| Compound | Space group | Case | Functional | Volume [Å³ per atom] | experiment |
|---|---|---|---|---|---|
| tetragonal WIr₂Cu | P4/mmm | - | DFT-PBE | 14.3 | - |
| Cu3Au-type PtCu₃ | - | - | DFT-PBEsol | 12.4 | - |
| TaTiMo | I4mm | - | DFT-r2SCAN | 16.7 | - |
| trigonal silver aluminum disulfide (AgAlS₂) | P3m1 | +0.75% uniaxial deformation along [0001] | DFT-PBE | 18.7 | unstrained AgAlS2 (P3m1): volume 18.14 Å³/atom (diffraction) |
| stishovite (SiO2) | P42/mnm | at 2 GPa | PET-OMat-S+D3(BJ) (machine-learned potential) | 7.8 | SiO2 (P42/mnm) at ambient pressure: volume 7.75 Å³/atom (diffraction) |
| tetragonal CdZn₂Se₃ | I4̄m2 | - | PET-OMAD-S (machine-learned potential) | 24.2 | - |
| zinc(II) oxide (ZnO) | - | at 12 gigapascals | PET-OMat-S (machine-learned potential) | 11.5 | ZnO (P63mc) at ambient pressure: volume 11.90 Å³/atom (293 K, diffraction) |
| CrB-type nickel monoboride | - | (001) in-plane biaxial strain of +3% | PET-MAD-S 1.6 (machine-learned potential) | 8.2 | unstrained NiB (Cmcm): volume 8.02 Å³/atom (diffraction) |